Within MACE-MPA-0+D3(BJ) (machine-learned potential), Pb$_2$RbCsBr$_6$ (space group P4/mmm, No. 123) is found to have a bulk modulus of 21 GPa.

VHgAgF$_6$ (space group P-31c, No. 163) was studied in PBE+U, where its volume equals 15.2 Å³/atom.

GaAlAg$_2$S$_4$ (space group I-4, No. 82) was studied in WC, where its electron effective mass equals 0.18 m_e.

Cd$_4$MgSe$_2$Te$_3$ (space group I-4m2, No. 119) (-0.75% axial strain in the [110] direction) was studied in GGA-PBEsol, where its mean transverse strain equals 0.317 %.

Within GW (G0W0@PBE), PbSiC$_2$ (space group P3m1, No. 156) ((10-10)-plane biaxial strain: -1%) is found to have a calculated smallest direct gap of 1.248 eV.

Within HSEsol, InBN$_2$ (space group P3m1, No. 156) is found to have a calculated smallest direct gap of 1.894 eV.

Within GGA-PBEsol, MgCdSeTe (space group P3m1) is found to have an elastic constant C33 of 71.23 GPa, an elastic constant C44 of 10.86 GPa, a Poisson's ratio (Hill average) of 0.365, a longitudinal speed of sound in a polycrystal of 3.603 km/s, a transverse speed of sound in a polycrystal of 1.659 km/s and an elastic Debye temperature of 178.1 K.

Within GGA-PBE, MnRuAs (space group P-62m) is found to have a density of states within about 0.2 eV of the Fermi level of 0.412 states/eV per atom, a spin polarisation near the Fermi level of -39.86 % and a largest spin moment on one atom of 4.010 μB.

Measurements on SrTiO3 (cubic perovskite, Pm-3m) find a highest zone-centre phonon of 546 cm⁻¹ (earlier experimental reports). Within rigid-ion Morse (force field), SrTiO$_3$ (strontium titanate) (space group R3m, No. 160) (remark: doubtful; without LO-TO splitting) is found to have a highest zone-center phonon of 689 cm-1.

Al$_3$NPAs (space group P3m1, No. 156) was studied in DFT-LDA, where its volume equals 17.3 Å³/atom.

Within r2SCAN meta-GGA, Mg2VAlO5 (space group Cc) is found to have a magnetic moment of 0.22 μB/atom.

LaTiNO2 (space group I212121) was studied in GGA-PBEsol, where its energy relative to the Imma structure equals -49.15 meV/atom.

Within r2SCAN meta-GGA, Hf4Zr3N7 (space group R-3m) (+1% uniaxial strain along [0001]) is found to have a density of states within about 0.4 eV of the Fermi level of 0.291 states/eV per atom.

Within GGA-PBE, Ba2SrTi3O9 (space group Cmmm) (at 10 GPa) is found to have a volume of 12.2 Å³/atom.

Within GGA-PBE, Ni$_3$FeSi$_2$ (space group P-3m1, No. 164) (using the PdNi$_3$Si$_2$ cell parameters) is found to have a magnetic moment of 0.29 μB/atom.

Within GGA-PBEsol, MgCdZnS3 (space group P3m1) (-1.2% biaxial strain in the (0001) plane) is found to have a hole mass (harmonic mean over directions) of 0.492 m_e.

NiCoMn$_2$P$_2$ (space group P2$_1$/m, No. 11) (shear strain of +4.5% between the [001] and [010] directions) was studied in GGA-PBEsol, where its magnetic moment equals 0.84 μB/atom.

Measurements on Al0.5In0.5N (alloy, wurtzite, P63mc) find an optical gap of 2.56 eV (film, sputtered on sapphire, degenerate n-type 10^20-10^21 cm-3, Burstein-Moss shifted). Within HSE06@PBE, AlInN$_2$ (space group P3m1, No. 156) (-0.5% axial strain in the [0001] direction) is found to have a calculated band gap of 2.10 eV.

LaFe2Ge2 (space group I4/mmm) was studied in r2SCAN meta-GGA, where its density of states within about 0.2 eV of the Fermi level equals 0.686 states/eV per atom.

Within PET-OMAD-S (machine-learned potential), NbTi$_7$N$_8$ (space group C2/m, No. 12) is found to have a bulk modulus of 277 GPa.

RbKAs2F12 (space group P-1) was studied in GGA-PBEsol, where its formation energy equals -2.47 eV/atom.

La2CuIn (space group P4/mmm) (on the lattice of La2CuAl) was studied in GGA-PBE, where its calculated band gap equals 0.00 eV.

GaNbO$_4$ (gallium niobate) (space group P-4m2, No. 115) was studied in optB88-vdW, where its formation energy equals -2.51 eV/atom.

Within PET-OMat-S (machine-learned potential), Sn$_2$Au$_3$Ni$_3$ (space group Amm2, No. 38) (remark: doubtful: it relaxed to a cell whose proportions differ from the given one's by over 8%) is found to have a lowest optical phonon at the zone centre (negative if imaginary) of 15.10 cm⁻¹.

Within GGA-PBE, WZrN$_2$ (space group P-6m2, No. 187) is found to have a density of states within about 0.2 eV of the Fermi level of 0.392 states/eV per atom and a mean Fermi velocity of 6.187 10⁵ m/s.

HfTi3 (space group Imm2) (+1.2% uniaxial strain along [100]) was studied in r2SCAN meta-GGA, where its density of states within about 0.2 eV of the Fermi level equals 0.907 states/eV per atom and its mean Fermi velocity equals 3.047 10⁵ m/s.

In the lab, unstrained CsCl (Pm-3m) shows a volume of 34.84 Å³/atom (diffraction). B2 cesium chloride ((110)-plane biaxial strain: +0.75%) was studied in PET-OMAD-S+D3(BJ) (machine-learned potential), where its volume equals 31.9 Å³/atom.

Within DFT-LDA, Ge$_2$Y$_2$Te$_5$ (space group P-3m1, No. 164) ((0001)-plane biaxial strain: +1.5%) is found to have a calculated band gap of 0.78 eV.

As measured, unstrained BiSbO4 (C2/c) has a static permittivity of 19.3 (powder, microwave dielectric measurement). Within GGA-PBEsol, BiSbO$_4$ (bismuth antimonate) (space group Cmmm, No. 65) ((001)-plane biaxial strain: +0.8%) is found to have a static dielectric constant of 22.6.

SnGe$_9$Si$_6$ (space group P3m1, No. 156) ((0001)-plane biaxial strain: +2.4%) was studied in CHGNet 0.3.0 (machine-learned potential), where its volume equals 23.5 Å³/atom.

18H-silicon carbide (space group P3m1, No. 156) (+2% biaxial (11-20) strain at constant perpendicular cell length) was studied in PET-MAD-S 1.6 (machine-learned potential), where its energy relative to the unstrained cell equals 13.36 meV/atom and its mean in-plane stress, positive in tension equals 9.984 GPa.

Within rigid-ion Morse (force field), brookite titanium dioxide ((010)-plane biaxial strain: +0.8%) is found to have an energy relative to the unstrained cell of 1.545 meV/atom and a mean in-plane stress, positive in tension of 2.836 GPa.